DFT results

r²SCAN+SOC run on NbWCN (11-20) in P3m1, film thickness 4.4 Å finished: calculated electronic band gap = 0.00 eV
HSE run on BiSbTe3 in R3m, two-dimensional crystal, number of layers: 1 finished: calculated electronic band gap = 1.22 eV
GLLB-SC run on ordered Sc0.5Ga0.5N in P3m1 finished: calculated electronic band gap = 3.61 eV
optB88-vdW run on Sc2CN in P4/mmm finished: calculated electronic band gap = 0.00 eV
PBEsol+D3(BJ) run on RbAsF6 in R-3 finished: calculated electronic band gap = 5.55 eV
HSE03 run on LiSn2As2, (11-20)-cut slab, approximately 8 Å thick, with Zn on the outermost Sn sites (remark: doubtful: the step to a band edge, which was taken from another method's bands, may not hold here) finished: calculated electronic band gap = 0.47 eV
PBE+D2 run on alpha-MoO3 in Pnma, sheet, 2 layers finished: calculated electronic band gap = 1.69 eV [measured: bulk MoO3 (Pnma): band gap = 2.9 eV]
r²SCAN run on GaAl2N3 (11-20) in P-3m1, film thickness 7.3 Å finished: calculated electronic band gap = 0.53 eV [measured: GaAl2N3 (alloy, P63mc): band gap = 4.87 eV (film, optical transmittance and reflectance)]
RPBE run on Ta3Fe in Fm-3m finished: calculated electronic band gap = 0.00 eV
r²SCAN+D3(BJ) run on BiSb3S2Te4 in Cm finished: calculated electronic band gap = 0.25 eV
HSE06@PBE run on SbBiSeTe2 in R3m, two-dimensional crystal, 2-layer stack finished: calculated electronic band gap = 0.66 eV
DFT-LDA run on ZrPtSi (110) in F-43m, film thickness 4.3 Å finished: calculated electronic band gap = 0.00 eV